Compound  Space group  measured  Method  Volume [Å³/atom]
tetragonal SnHgRb2Te4  I-42m  volume 35.31 Å³/atom (100 K, diffraction)  r2SCAN+rVV10  36